| crystal | space group | measured | method | average volume per atom [A^3/atom] |
|---|---|---|---|---|
| cubic Li2NaHg | Fm-3m | - | PET-OMat-S (machine-learned potential) | 21 |
| rhombohedral scandia | R-3 | Sc2O3 (Ia-3): volume 11.92 Å³/atom (diffraction) | PBEsol | 12 |